DFT results

Crystal & Space group & System & experiment & Method & Result \\
\hline
KCuGaF$_{6}$ & P4/nmm & - & KCuGaF6 (P21/c): volume = 13.52 Å³/atom (diffraction) & r2SCAN & mean atomic volume 14 Å³ per atom \\
V$_{2}$O$_{3}$(OH) & Pmc2$_{1}$ & - & - & r2SCAN+U+rVV10 & E$_{form}$ -2.2 eV atom⁻¹ \\
Li$_{3}$MoCl$_{6}$ & R3m & - & - & r2SCAN+D4 & D$_{calc}$ 2.57 g/cm3; energy above the convex hull of competing phases 58 meV atom⁻¹ \\
KZnAs & P63/mmc & start: r²SCAN & - & GW (G₀W₀@r2SCAN) & theoretical bandgap energy 1.5 eV \\
LaGaAl & P-6m2 & - & - & PBEsol & net magnetic moment μ 0.0 μB/atom \\
Sc$_{2}$CrBe$_{3}$ & R$\bar{3}$m & - & - & r2SCAN & E$_{form}$ 0.0 eV atom⁻¹ \\
Ca5Au4 & P21/c & - & - & r2SCAN & net magnetic moment μ 0.0 μB/atom \\
Ti$_{2}$SiP & P2$_{1}$/m & - & - & r2SCAN & mean atomic volume 15 Å³ per atom \\